First-principles data

wurtzite indium antimonide (space group P6_3mc); PW91 (remark: doubtful); single-crystal elastic constant C44 15.68 GPa; Poisson's ratio (Voigt–Reuss–Hill average) 0.288; empirical Vickers hardness estimate 2.761 GPa; isotropic aggregate VP 3.387 km s⁻¹; isotropic aggregate VS 1.847 km s⁻¹; Debye temperature from elastic constants 184.7 K; vs expt.: InSb (F-43m): longitudinal speed of sound 3.8 km/s, transverse speed of sound 1.91 km/s (293 K), Debye temperature 200 K (calorimetric, limit at 0 K); InSb (sphalerite, F-43m): Poisson's ratio 0.27; InSb (zincblende, F-43m): Knoop hardness 223 kgf/mm² (300 K)
Cl6GaTi (space group R3); rVV10; single-crystal elastic constant C44 5.88 GPa; largest local spin magnetic moment μ_spin 0.629 μB; Poisson's ratio (Voigt–Reuss–Hill average) 0.282
CrIn2TiO6 (space group P-6m2); PET-OMat-S (machine-learned potential); single-crystal elastic constant C44 74.83 GPa
Al2NP (space group R3m); vdW-DF-cx; single-crystal elastic constant C44 49.87 GPa
gold (space group Fm-3m); DFT (r2SCAN); single-crystal elastic constant C44 27.03 GPa; Poisson's ratio (Voigt–Reuss–Hill average) 0.441; isotropic aggregate VP 3.124 km s⁻¹; isotropic aggregate VS 1.013 km s⁻¹; Debye temperature from elastic constants 132.0 K; vs expt.: C44 42.3 GPa (single crystal, 298 K), Poisson's ratio 0.42, longitudinal speed of sound 3.24 km/s (approximate), transverse speed of sound 1200 m/s (293 K, hard-drawn), Debye temperature 165 K (fcc, 0 K, calorimetric)
AlBi2O6Sc (space group R3); SevenNet-l3i5 (machine-learned potential); single-crystal elastic constant C44 49.10 GPa; Poisson's ratio (Voigt–Reuss–Hill average) 0.281; isotropic aggregate VP 4.855 km s⁻¹; isotropic aggregate VS 2.679 km s⁻¹; Debye temperature from elastic constants 381.4 K
TaWRh3Co3 (space group P-4m2); SevenNet-0 (machine-learned potential); single-crystal elastic constant C44 73.52 GPa; Poisson's ratio (Voigt–Reuss–Hill average) 0.384; isotropic aggregate VP 4.700 km s⁻¹; isotropic aggregate VS 2.042 km s⁻¹; Debye temperature from elastic constants 288.7 K
SSeZr (space group P3m1), on the lattice of SnSSe; MACE-MPA-0+D3(BJ) (machine-learned potential); single-crystal elastic constant C44 7.52 GPa
AgAu2N (space group P4/mmm); PET-OMat-S (machine-learned potential); single-crystal elastic constant C44 5.35 GPa; Poisson's ratio (Voigt–Reuss–Hill average) 0.411
Au3Fe2Ni3 (space group P-4m2); EAM (force field); single-crystal elastic constant C44 58.27 GPa; Poisson's ratio (Voigt–Reuss–Hill average) 0.376; isotropic aggregate VP 3.699 km s⁻¹; isotropic aggregate VS 1.649 km s⁻¹; Debye temperature from elastic constants 233.2 K
Ta3Zr2 (space group R-3m); EAM (force field); single-crystal elastic constant C44 49.11 GPa
InO5ScZn2 (space group P6_3/mmc); SevenNet-l3i5 (machine-learned potential); single-crystal elastic constant C44 44.47 GPa; Poisson's ratio (Voigt–Reuss–Hill average) 0.343; isotropic aggregate VP 6.204 km s⁻¹; isotropic aggregate VS 3.034 km s⁻¹; Debye temperature from elastic constants 431.4 K